Computed values

## 2H-molybdenum(IV) sulfide
HSE06+D3 results
bulk modulus in HSE06: 75 GPa
shear modulus in HSE06: 56 GPa
Young's modulus in HSE06: 135 GPa
expt.: bulk modulus = 53.4 GPa (powder, energy-dispersive synchrotron XRD in a diamond anvil cell), Young's modulus = 330 GPa (suspended thin sheets, average)

## rhombohedral BiLiSe2 (R-3m, #166)
HSE06 hybrid DFT results
bulk modulus in HSE06: 40 GPa
shear modulus in HSE06: 24 GPa
Young's modulus in HSE06: 59 GPa